DFT results

According to HSE06, LiCu3TiS4 in P-43m has a volume per atom of 18.7 A^3/atom.

According to r2SCAN, half-Heusler titanium nickel stannide has a volume per atom of 17.2 A^3/atom. In experiments on TiNiSn (F-43m), the volume is 17.47 Å³/atom (diffraction).